{"compound": "zinc-blende Sn0.5Ge0.5", "method": "DFT-LDA", "shear modulus (VRH average) [GPa]": 37.01, "Young's modulus E in the Hill approximation [GPa]": 90.89, "elastic stiffness constant C11 [GPa]": 91.63, "elastic stiffness constant C12 [GPa]": 37.69, "elastic stiffness constant C44 [GPa]": 45.75}
{"compound": "cubic MoAg", "space_group": "Pm-3m, No. 221", "method": "EAM (force field)", "remark": "doubtful", "energy relative to the P21/m phase [meV per atom]": 197.9}
{"compound": "orthorhombic LAO", "space_group": "Imma, No. 74", "method": "DFT (PBE)", "remark": "doubtful", "wavenumber of the lowest-lying optical phonon at the Brillouin zone centre (negative if imaginary) [cm^-1]": 51.68}
{"compound": "Re2VS4Se2", "system": "atomically thin sheet", "method": "DFT (PBEsol)", "DOS within ~0.2 eV of EF [states/eV per atom]": 0.406}
{"compound": "rhombohedral ordered Mg0.5Zn0.5O", "space_group": "R-3m, No. 166", "method": "DFT (PBEsol)", "bulk modulus B0 [GPa]": 171}
{"compound": "orthorhombic stannous oxide", "space_group": "Pmn2_1, No. 31", "method": "MACE-MPA-0+D3(BJ) (machine-learned potential)", "volume [Å³ per atom]": 19, "experiment": "SnO (P4/nmm): volume = 17.46 Å³/atom (diffraction)"}
{"compound": "rhombohedral In6Te", "space_group": "R-3m, No. 166", "method": "DFT (r2SCAN)", "D_calc [g/cm³]": 5.355, "average nearest-neighbour interatomic distance [Å]": 2.792, "cell parameter a [Å]": 9.220, "cell length c [Å]": 20.64, "average Te-site bond length (3 nearest neighbors) [Å]": 2.804}
{"compound": "trigonal ordered InTe0.5Se0.25S0.25", "space_group": "P3m1, No. 156", "method": "PBE+D3(BJ)", "remark": "doubtful", "D_calc [g/cm³]": 5.486}